Computed values

1. rhombohedral CB₄Cl₆O (#160), pressurized to 0.5 GPa: MACE-MPA-0+D3(BJ) (machine-learned potential) (remark: doubtful: it relaxed to a cell whose proportions differ from the given one's by over 8%) volume per atom 21.0 Å³ per atom; vs measured: CB4Cl6O (R3m) at ambient pressure: volume = 22.69 Å³/atom (292 K, diffraction)
2. tetragonal FePt₆Zn (#123): PBEsol+DMFT max. long-lived d moment (PM state) 2.827 Bohr magnetons, largest instantaneous d-shell moment m_inst 2.985 Bohr magnetons
3. monoclinic Li₂MgY₃S₆ (#12), +2.25% shear, axes [001] and [010]: HSE06 electronic DOS in a window of about ±0.4 eV centered on the Fermi energy 0.207 states/eV per atom
4. SiI3 (R-3): HSE06+D3 calculated band-gap energy 3.99 eV
5. monoclinic CsTlIn₂ICl₃ (#8): r²SCAN (remark: doubtful) hole effective mass mh* harmonically averaged over directions 1.212 mₑ
6. tetragonal MgInAlSe₄ (#82): HSE06 calculated band-gap energy 2.83 eV
7. cubic BaTlO₃ (#221): SCAN electronic DOS in a window of about ±0.2 eV centered on the Fermi energy 0.260 states/eV per atom
8. L12 TiPd₃, -1% (111) biaxial strain: optPBE-vdW volume per atom 15.0 Å³ per atom; vs measured: unstrained TiPd3 (Pm-3m): volume = 13.94 Å³/atom (diffraction)
9. trigonal GeC (#156): GFN1-xTB (tight binding) (remark: without LO-TO splitting) ω_max(Γ) 679 cm-1
10. trigonal Ti₅Se₆Te₄ (#164): r2SCAN+rVV10 elastic stiffness coefficient c33 37.41 GPa, elastic stiffness coefficient c44 12.43 GPa, VRH Poisson's ratio 0.234
11. monoclinic C₃H₆MoN₂O₆ (#11), pressurized to 3 GPa: DD-RSH-CAM calculated band-gap energy 5.56 eV
12. tetragonal MgPbHg₂Te₄ (#121), lattice parameters set to MgCdHg₂Te₄ values: optB88-vdW calculated band-gap energy 0.45 eV
13. orthorhombic Fe₄PtNi (#65), -0.8% (001) biaxial strain: GGA-PBEsol electronic DOS in a window of about ±0.2 eV centered on the Fermi energy 0.940 states/eV per atom, spin polarisation near the Fermi level -21.51 %, maximum site-projected spin moment 2.569 Bohr magnetons, energy difference ΔE with respect to the unstrained lattice 0.761 meV per atom, mean in-plane stress σ∥ (positive = tensile) -1.074 GPa
14. cubic Mn (#225), pressurized to 10 GPa: GGA-PBEsol ρ_calc 9.086 g/cm³, average nearest-neighbour interatomic distance 2.422 angstrom, closest interatomic contact involving manganese 2.422 angstrom; vs measured: Mn (cubic) at ambient pressure: density = 7.3 g/cm³
15. tetragonal Fe₆CoPt₂Ni (#99): r²SCAN (remark: doubtful: it includes the strain energy of another functional's geometry) formation energy per atom -0.16 eV/atom
16. orthorhombic HgCl₂ (#62), +3% (100) biaxial strain: rev-vdW-DF2 calculated band-gap energy 2.74 eV; vs measured: unstrained HgCl2 (Pnma): band gap = 4.4 eV
17. tetragonal Mo₃Re₅ (#123): PET-OMat-S (machine-learned potential) (remark: without LO-TO splitting) ω_max(Γ) 168 cm-1
18. cubic PuPt (#221): r²SCAN volume per atom 21.5 Å³ per atom
19. tetragonal RbMg₄As₃ (#123): LDA hole effective mass mh* harmonically averaged over directions 0.604 mₑ
20. tetragonal Ta₃Hf₄ (#139): MACE-MPA-0 (machine-learned potential) softest optical mode frequency at q = 0 (negative if unstable) 50.44 cm-1
21. cubic TiCr₂ (#227), +2.4% axial strain in the [111] direction: TPSS (remark: doubtful: the k-mesh, or the interpolation on it, may be too coarse) electronic DOS in a window of about ±0.2 eV centered on the Fermi energy 0.559 states/eV per atom
22. Sr2CaHf3O9 (Pm): r²SCAN electron effective mass m* 0.71 mₑ
23. orthorhombic Mg₃YTe₄ (#65): LDA electronic DOS in a window of about ±0.2 eV centered on the Fermi energy 0.361 states/eV per atom
24. NbCoCu4 (F-43m): WC electronic DOS in a window of about ±0.2 eV centered on the Fermi energy 0.418 states/eV per atom